DFT results

Within optPBE-vdW, B4Mo3 in Immm (remark: doubtful: it includes the strain energy of another functional's geometry) is found to have a formation energy of -0.37 eV per atom.

Ga2MgN4Si in I-42m was studied in PBEsol, where its formation energy equals -0.90 eV per atom.

Co3Pd2 in P-6m2 was studied in LDA (remark: doubtful: it includes the strain energy of another functional's geometry), where its formation energy equals 0.11 eV per atom.

AuCu4 in I4/m was studied in HSE06 (remark: doubtful: it includes the strain energy of another functional's geometry), where its formation energy equals -0.04 eV per atom.

ordered LaPd3Sn0.5Ge0.5 in C2/m was studied in HSE06, where its formation energy equals -0.88 eV per atom.

GaNiPt4 in Cmmm was studied in PBEsol, where its formation energy equals -0.33 eV per atom.

Within PBEsol, Ni3Pd in R-3m is found to have a formation energy of 0.08 eV per atom.

InTi5 in Amm2 was studied in AM05 (remark: doubtful: it includes the strain energy of another functional's geometry), where its formation energy equals -0.05 eV per atom.

Be4BiP4Sb3Sn4 in P1 was studied in r2SCAN, where its formation energy equals -0.11 eV per atom.

Within LDA, a sheet of Bi2Sb2S3Te3 in Pm (1 layer) (remark: doubtful: it includes the strain energy of another functional's geometry) is found to have a formation energy of -0.21 eV per atom.

Within r2SCAN, MgScIr4Ga2 in P4/mmm is found to have a formation energy of -0.70 eV per atom.

Within r2SCAN, BiINdO4Sb in I4/mmm (remark: doubtful: it includes the strain energy of another functional's geometry) is found to have a formation energy of -2.11 eV per atom.

Within HSE06, V7WMo4Pd4 in I4mm is found to have a formation energy of -0.23 eV per atom.

Within PET-OMat-S (machine-learned potential), CoMnRhZn in F-43m is found to have a formation energy of -0.13 eV per atom.

Within PBEsol, M'-type yttrium tantalate is found to have a formation energy of -3.37 eV per atom. Experimentally, it has a formation enthalpy of -2067 kJ/mol (M' monoclinic, powder, 298 K, oxide melt solution calorimetry with literature oxide enthalpies).

Au2Pd7 in C2/m was studied in PET-OMAD-S (machine-learned potential), where its formation energy equals -0.04 eV per atom.